compound & space group & case & functional & volume [Å^3/atom] & experiment \\
\hline
CsRbCu2H4 & F-43m & - & DFT-PBEsol & 15.0 & - \\
orthorhombic BaFeO$_{5}$Sr$_{2}$ & #71 & ferromagnetically ordered & DFT-PBEsol & 14.2 & - \\
orthorhombic Ge$_{2}$La$_{4}$SSe & #65 & - & MACE-MPA-0 (machine-learned potential) & 28.8 & - \\
monoclinic Bi$_{2}$SSb$_{2}$Te$_{5}$ & #10 & (001)-plane biaxial strain: +1% & rev-vdW-DF2 & 32.7 & - \\
monoclinic Si (silicon) & #12 & - & DFT (LDA) & 20.3 & Si (Fd-3m): volume 20.02 Å³/atom (300 K, diffraction) \\
orthorhombic CoHf$_{4}$Ni$_{3}$Si$_{4}$ & #25 & - & r²SCAN+rVV10 & 16.1 & - \\
tetragonal Ge$_{2}$HgMgP$_{4}$ & #82 & -1.2% uniaxial strain parallel to [001] & DFT-HSE06 & 22.0 & - \\
CuInSi2O6 & R3 & -0.5% biaxial strain in the (0001) plane & DFT-PBEsol & 9.7 & - \\
orthorhombic Mo$_{3}$Nb$_{2}$Ti & #65 & (010)-plane biaxial strain: +0.75% & DFT-PBEsol & 16.0 & - \\
Mo3Se4Te2 & P3m1 & at 2 GPa & HSE06+D3 & 21.2 & - \\
trigonal Hf$_{6}$NO & #147 & - & MACE-MPA-0 (machine-learned potential) & 17.3 & - \\
Pd & Im-3m & - & MEAM (force field) & 14.1 & Pd (Fm-3m): volume 14.75 Å³/atom (diffraction) \\